Calculated properties

## cubic IrRhZnAl (F-43m)
SevenNet-l3i5 (machine-learned potential) results
atomic volume: 13.8 Å³ per atom

## LaInS2 (Pmma)
r2SCAN+SOC results
calculated bandgap energy: 0.00 eV

## orthorhombic IrAl7 (Pmmm)
DFT (PBEsol) results
remark: without LO-TO splitting
highest-frequency Γ mode without LO–TO splitting: 408 cm-1

## orthorhombic vanadium(II) selenide (Pnma)
HSE12 results
density of states N(E) averaged over approximately E_F ± 0.4 eV: 0.362 states/eV per atom

## C (Fd-3m), -2.4% uniaxial strain along [111]
MACE-MPA-0 (machine-learned potential) results
atomic volume: 5.6 Å³ per atom
measured: unstrained C (Fd-3m): volume 5.67 Å³/atom (313 K, diffraction)

## tetragonal CdBiO2I (I4mm)
SOGGA11 results
formation energy: -0.63 eV atom⁻¹

## monoclinic Ga2Si2O7 (C2/m)
DFT-LDA results
average electron effective mass: 0.39 m₀

## rhombohedral Ca2LaTaO6 (R-3), (0001) biaxial strain, ε = -0.8%
r2SCAN meta-GGA results
remark: without LO-TO splitting
highest-frequency Γ mode without LO–TO splitting: 773 cm-1

## rhombohedral Al7P3As2Sb2 (R3m)
AK13 results
orientationally averaged effective hole mass (harmonic average): 0.371 m₀

## orthorhombic Ga5As4Sb (Imm2)
r2SCAN meta-GGA results
remark: without LO-TO splitting
highest-frequency Γ mode without LO–TO splitting: 264 cm-1

## BaCaAs12 (Pm)
r2SCAN meta-GGA results
avg. 1NN shell distance (As site): 2.509 angstrom

## tetragonal magnesium sulphide (P4_2/mnm), (110) biaxial strain, ε = -2%
r2SCAN meta-GGA results
unit-cell edge length a: 6.812 angstrom
cell length c: 3.978 angstrom
calculated density: 2.030 g/cm3
mean nearest-neighbour (NN) spacing: 2.405 angstrom
d_min(S–first shell): 2.395 angstrom
maximum distance from S to its first-shell neighbors: 2.452 angstrom
measured: unstrained MgS (Fm-3m): density 2.68 g/cm³ (pycnometry)